According to HSE06+D3, C10H14O4Pt in P-1 (-0.8% biaxial strain in the (001) plane) has a cell length a of 5.742 angstrom, a lattice constant b of 6.833 angstrom, a length of lattice vector c of 7.908 angstrom, a density of 2.437 g/cc, an avg. NN distance rNN of 1.171 angstrom and a shortest Pt–X distance (X in the first shell) of 1.980 angstrom. Experimentally, C10H14O4Pt (P-1) has a = 5.724, b = 7.075, c = 7.942 Å (single crystal, 200 K, single-crystal X-ray diffraction, on the paper's own axes).
According to r2SCAN meta-GGA, zinc-blende InSb has a cell length a of 6.558 angstrom, a density of 5.571 g/cc, an avg. NN distance rNN of 2.840 angstrom, a shortest Sb–X distance (X in the first shell) of 2.840 angstrom and a longest Sb bond length in the first coordination shell of 2.840 angstrom. As measured, InSb (F-43m) has a = 6.47 Å (zincblende) and a density of 5780 kg/m³ (zincblende, 298 K).
According to HSE06 hybrid DFT, Cu2CdGeSeS3 in Cm (Cm ordering, 67% unlike pairs) has a cell length a of 7.921 angstrom, a lattice constant b of 7.880 angstrom, a length of lattice vector c of 6.626 angstrom, a density of 4.846 g/cc and an avg. NN distance rNN of 2.315 angstrom.
At the DFT (PBEsol) level, TiCo4Ge3 in I4/mmm (+2.4% equibiaxial strain in (001)) shows a cell length a of 4.177 angstrom, a length of lattice vector c of 11.13 angstrom, a density of 8.573 g/cc, an avg. NN distance rNN of 2.481 angstrom, a shortest Ti–X distance (X in the first shell) of 2.520 angstrom and a longest Ti bond length in the first coordination shell of 2.954 angstrom.
At the DFT (PBEsol) level, Ta2NbSbO10 in Pm (+4.5% equibiaxial strain in (010)) shows a cell length a of 5.504 angstrom, a lattice constant b of 3.564 angstrom, a length of lattice vector c of 13.00 angstrom, a density of 4.797 g/cc, an avg. NN distance rNN of 1.882 angstrom and a shortest Nb–X distance (X in the first shell) of 1.808 angstrom.
According to DFT (PBEsol), ZnCN2 in P6_3/mmc has a cell length a of 3.225 angstrom, a length of lattice vector c of 9.346 angstrom, a density of 4.157 g/cc and an avg. NN distance rNN of 1.466 angstrom.
According to r2SCAN meta-GGA, Hf3InO in Cmcm (+3% equibiaxial strain in (001)) has a cell length a of 3.361 angstrom, a lattice constant b of 11.84 angstrom, a length of lattice vector c of 9.084 angstrom, a density of 12.24 g/cc, an avg. NN distance rNN of 2.402 angstrom and a shortest In–X distance (X in the first shell) of 2.940 angstrom.
According to r²SCAN+rVV10, Sn3Br4I2 in P-3m1 (-1% equibiaxial strain in (0001)) has a cell length a of 4.341 angstrom, a length of lattice vector c of 19.80 angstrom, a density of 4.777 g/cc, an avg. NN distance rNN of 3.034 angstrom, a shortest Br–X distance (X in the first shell) of 2.990 angstrom and a longest Br bond length in the first coordination shell of 2.999 angstrom.